Y2Zn5Sn (Cmcm) by r2SCAN -> computed VBM–CBM gap 0.00 eV
Cs5IrO6 (cesium iridium oxide) (C2/m) by r2SCAN -> computed VBM–CBM gap 0.00 eV
Os-Be compound OsBe3 (I4/mmm) by HSE06 -> computed VBM–CBM gap 0.53 eV
Pu2ON (R-3m) by HSE06 -> computed VBM–CBM gap 0.00 eV
Ba-Sr-Zn compound BaSr6Zn2 (C2/m) by r2SCAN -> computed VBM–CBM gap 0.00 eV
C14H14O2 (P-1) by HSE06 -> computed VBM–CBM gap 4.81 eV
Na4Y3NpTe8 (sodium yttrium neptunium telluride) (R-3m) by r²SCAN+rVV10 -> computed VBM–CBM gap 1.13 eV
ordered ZnSe0.2S0.8 (I-4m2) by GW (G0W0 from r²SCAN) -> computed VBM–CBM gap 3.36 eV
C13H16N6O (P-1) by HSE06 -> computed VBM–CBM gap 4.13 eV
BaSc2Se4 (barium scandium selenide) (Pnma) by HSE06 -> computed VBM–CBM gap 1.75 eV
NbMoIr2 (P4/mmm) by r2SCAN -> computed VBM–CBM gap 0.00 eV
C8H8INO4S (P-1) by HSE06 -> computed VBM–CBM gap 4.45 eV
Cs2Tl3Sb (C2/c) by r2SCAN -> computed VBM–CBM gap 0.00 eV
TmAcWO6 (thulium actinium tungsten oxide) (P312) by HSE06 (remark: 4f levels left out) -> computed VBM–CBM gap 4.70 eV
Sr-Ca-Mg compound SrCa6Mg6 (Immm) by r2SCAN -> computed VBM–CBM gap 0.00 eV
NiTeI2 (P2_1/m) by r²SCAN+U+rVV10 -> computed VBM–CBM gap 0.24 eV
NaPtUSe3 (Cmcm) by HSE06 -> computed VBM–CBM gap 0.00 eV
V-Fe-In compound V6FeIn (Pm-3) by r2SCAN -> computed VBM–CBM gap 0.00 eV
KFeTi2O6 (potassium iron titanium oxide) (C2/c) by HSE06 -> computed VBM–CBM gap 4.20 eV
GdCBr (C2/m) by HSE06 -> computed VBM–CBM gap 0.00 eV
LaPdSbO6 (P312) by HSE06 -> computed VBM–CBM gap 3.55 eV
Li2AcUF8 (lithium actinium uranium fluoride) (I-4) by HSE06 -> computed VBM–CBM gap 2.91 eV
C5H5CuN3O6 (C2/c) by HSE06 -> computed VBM–CBM gap 3.74 eV
MgIn2CrF6 (magnesium indium chromium fluoride) (I4/mmm) by HSE06 -> computed VBM–CBM gap 2.40 eV
Ni5(PO4)2(P2O7)2 (P2_1/c) by HSE06 -> computed VBM–CBM gap 0.78 eV
PbLuCuS3 (lead lutetium copper sulfide) (Cmcm) by HSE06 -> computed VBM–CBM gap 2.34 eV
schafarzikite-type MnSb2O4 by HSE06 -> computed VBM–CBM gap 2.73 eV [lab value: band gap 2.65 eV (optical band gap)]
BaZrAs2 (R-3m) by HSE06 -> computed VBM–CBM gap 0.00 eV
InNpO4 (indium neptunium oxide) (Cmmm) by HSE06 -> computed VBM–CBM gap 3.12 eV
AgGeCl3 (R3c) by HSE06 -> computed VBM–CBM gap 3.99 eV
SnTe2 (tin telluride) (I-42d) by r²SCAN+rVV10 -> computed VBM–CBM gap 0.58 eV
Ba2LaSnSe5 (barium lanthanum tin selenide) (Cmc2_1) by HSE06 -> computed VBM–CBM gap 0.00 eV